Calculated properties

CsAuF₅ (space group C2/m) by MS1 → N(E) within ~0.2 eV of EF 0.059 states/eV per atom
Cd₃Hg₂SSe₄ (space group R3m) by vdW-DF3-opt1 → atomic volume 28.2 Å³/atom
Pd₂PtTeS₄Se (space group P1) by r2SCAN+D3(BJ) → formation energy from the elements -0.36 eV atom⁻¹
Ca₄AsTe₂Cl (space group I4/mmm) by LDA (VWN) → calculated electronic band gap 1.47 eV
CsCl-type ruthenium monoaluminide, +0.75% (110) biaxial strain by vdW-DF3-opt2 → atomic volume 13.5 Å³/atom [measured: unstrained RuAl (Pm-3m): volume 13.39 Å³/atom (diffraction)]
SnC₂N₂S₂ (space group P1̄) by rVV10 → atomic volume 19.6 Å³/atom [measured: volume 19.85 Å³/atom (diffraction)]
SbSeO (space group I4/mmm) by r2SCAN (remark: without LO-TO splitting) → highest optical phonon frequency at Γ 383 cm⁻¹
Ba₄Ra₂As₃I₃ (space group P1̄) by r2SCAN+SOC (remark: doubtful: it includes the strain energy of another functional's geometry) → ΔE_mix vs. R3̄m Ra₂AsI and R3̄m Ba₂AsI 2.507 meV per atom